Ge1 O8 Sr1 Ta2 (C2/m) by GGA-PBEsol → computed VBM–CBM gap 4.17 eV
As2 Ga4 P1 Sb1 (I-4), uniaxially strained by -2% along [110] by HSE → computed VBM–CBM gap 1.10 eV
Ca3Au2 (P-3m1) by WC → computed VBM–CBM gap 0.00 eV
Ti3TaAl4 (C2) by GGA-PBEsol → computed VBM–CBM gap 0.00 eV
potassium barium strontium iodide K2BaSrI6 (R3), (0001) in-plane biaxial strain of -1.5%, no out-of-plane cell relaxation by LAK → computed VBM–CBM gap 4.64 eV
As2 Si1 Sr1 (I-42d) by AM05 → computed VBM–CBM gap 0.94 eV
PtMn (P4/mmm) by GGA-PBEsol → computed VBM–CBM gap 0.00 eV [expt.: band gap = 0 eV (metallic, no gap)]
MgSiPSb (Cc) by DD-r2SCANH → computed VBM–CBM gap 1.62 eV
barium strontium magnesium arsenide BaSr3Mg2As4 (Cm) by r2SCAN+SOC → computed VBM–CBM gap 1.45 eV
CrB-type niobium monoboride, ε_biax = +0.8% in the (001) plane by HSE → computed VBM–CBM gap 0.00 eV [expt.: unstrained NbB (Cmcm): band gap = 0 eV (a metal, no gap)]
Sc-Ru-Ag compound Sc3RuAg2 (P4/mmm) by MS-B86bl → computed VBM–CBM gap 0.00 eV
Mg-Sr-Al compound MgSr2Al7 (P-4m2), in the unit cell of MgLa2Al7 by HSE → computed VBM–CBM gap 0.00 eV
vanadium rhodium germanide VRhGe (F-43m) by HSE → computed VBM–CBM gap 1.34 eV
lithium barium calcium arsenide Li2BaCaAs2 (P-3m1), in the unit cell of Li2BaCaP2 by PBE0 → computed VBM–CBM gap 1.83 eV
CaF2 (Fm-3m) by HSE → computed VBM–CBM gap 9.35 eV [expt.: band gap = 12.0 eV (298 K)]
carborundum (SiC) (Imm2), (010) in-plane biaxial strain of +2.25%, no out-of-plane cell relaxation by HSE → computed VBM–CBM gap 1.23 eV [expt.: unstrained SiC (4H, P63mc): band gap = 3.25 eV (300 K)]
Ba1 O6 Si1 Te1 (P-6c2) by evGW0@r2SCAN → computed VBM–CBM gap 6.49 eV
K-Cu-Ag compound K4Cu3Ag (Pmm2) by AM05 → computed VBM–CBM gap 0.00 eV
Au-Zn-Ga compound AuZn2Ga (R3m) by MS-PBEl → computed VBM–CBM gap 0.00 eV
Sr2CuO3 (Immm), +1% uniaxial strain along [001] by PBEsol+DMFT (remark: doubtful: the run may have ended in a false, metastable or unconverged electronic or spin state) → computed VBM–CBM gap 0.00 eV [expt.: unstrained Sr2CuO3 (Immm): optical gap = 1.5 eV (roughly, the absorption edge, at an unstated temperature)]
S2 Se4 Ti1 Zr2 (P-3m1) by MS0 (remark: doubtful: the gap is so narrow that the bands may be crossed or inverted) → computed VBM–CBM gap 0.13 eV
Sc-Pd-In compound ScPd2In2 (P-3m1) by GGA-PBEsol → computed VBM–CBM gap 0.00 eV
Cu-Ta-Al compound CuTaAl6 (P4/mmm) by MS-PBEl → computed VBM–CBM gap 0.00 eV
ferroelectric orthorhombic zirconium oxide, ε_biax = +0.5% in the (010) plane by DSH → computed VBM–CBM gap 6.47 eV [expt.: unstrained ZrO2 (phase not stated): band gap = 5.8 eV]